Computed values

At the r²SCAN level, MgBeSi2As4 [I-4] ((001) biaxial strain, ε = -2%) shows a mean electron mass of 0.33 m_e.
According to r²SCAN0, Ba5Sb2OTe [P4/mmm] (on the lattice of Ba5Sb2OSe) has a calculated smallest direct gap of 1.846 eV.
At the v2-sregTM level, L12 TiPd3 [Pm-3m] shows a calculated band gap of 0.0 eV.
According to r²SCAN, Cu2B2S3Se [Pc] (under uniaxial strain of +3% in the [100] direction) has a volume of 15 Å³/atom.
At the MACE-MPA-0 (machine-learned potential) level, HfNb3Mo3Al [R3] shows a bulk modulus of 175 GPa.
According to GGA-PBEsol, zinc selenide (ZnSe) [P42/mnm] ((100) biaxial strain, ε = -0.75%) has a volume of 23 Å³/atom. When unstrained ZnSe (F-43m) is measured, the volume is 22.55 Å³/atom (diffraction).
According to SCAN, MnPdNiGa [I-4m2] has a net moment of 1.1 μB/atom.
At the LDA level, HfTi2PtSe8 [P2/m] (under +1.2% shear between [100] and [010]) shows a density of states within about 0.4 eV of the Fermi level of 0.367 states/eV per atom.
At the HSE06 level, Tl2NbO3F [I4mm] (remark: doubtful: the k-points may have missed a band edge, or a crossing of bands) shows a calculated band gap of 2.9 eV.
At the MS1 level, CaSO [Imm2] shows a hole mass (harmonic mean over directions) of 1.299 m_e.
According to HSE06, Ir7Co [Fm-3m] has a calculated band gap of 0.0 eV.
According to r²SCAN, Cd2BiPO6 [Cmc21] (remark: doubtful) has a mean electron mass of 1.12 m_e.
At the AM05 level, Si2CGe [Pmc21] (-1.5% biaxial strain in the (100) plane) shows a density of states within about 0.2 eV of the Fermi level of 0.064 states/eV per atom, an energy relative to the unstrained cell of 5.945 meV/atom and a mean in-plane stress, positive in tension of -4.510 GPa.
At the GGA-PBEsol level, Sc5Co4Sb [P4/mmm] (AFM stacking of FM (110) layers) shows a density of 5.989 g/cm³ and a mean distance to the nearest neighbour of 2.700 Å.
At the rVV10 level, 2H-niobium diselenide (under uniaxial strain of +1.5% in the [1-100] direction) shows a density of states within about 0.2 eV of the Fermi level of 1.021 states/eV per atom, an energy relative to the unstrained cell of 1.652 meV/atom and a uniaxial stress, positive in tension of 1.654 GPa.
At the GGA-PBEsol level, NaUO4 [R-3m] shows a lowest optical phonon at the zone centre (negative if imaginary) of 118.0 cm⁻¹.
According to r²SCAN, Mn2CoSn3 [Cmmm] (remark: doubtful) has an energy of formation of -0.1 eV/atom.
According to GGA-PBEsol, Mg6SnO8 [Fm-3m] has a lowest optical phonon at the zone centre (negative if imaginary) of 176.2 cm⁻¹, a mean electronic relative permittivity of 3.269, a long-wavelength refractive index (mean over directions) of 1.808 and a birefringence (extraordinary less ordinary index) of 0.000.
At the PET-OMat-S (machine-learned potential) level, TiNi2Pt [P4/mmm] shows an energy of formation of -0.7 eV/atom.
At the HSE06 level, ordered GeSe0.5Te0.5 [Cm] (+3% (001) biaxial strain, out-of-plane dimension fixed) shows a calculated band gap of 0.8 eV.
According to rev-vdW-DF2, Cu2TeBr6 [R-3] has a lattice constant a of 6.798 Å, a lattice constant c of 19.02 Å, a density of 4.804 g/cm³ and a mean distance to the nearest neighbour of 2.407 Å.
At the r²SCAN+rVV10 level, Pd5SnAs2 [Immm] shows a volume of 17 Å³/atom.
At the GGA-PBEsol level, Ag3Cd2SbO6 [C2/m] (cell parameters taken from Ag3Cd2BiO6) shows a shear modulus (Hill average) of 28.62 GPa, a Young's modulus (Hill average) of 77.49 GPa, a Poisson's ratio (Hill average) of 0.354, a longitudinal speed of sound in a polycrystal of 4.305 km/s, a transverse speed of sound in a polycrystal of 2.047 km/s and an elastic Debye temperature of 274.8 K.
According to SevenNet-0 (machine-learned potential), LuGaB2O6 [R-3] has a bulk modulus of 156 GPa.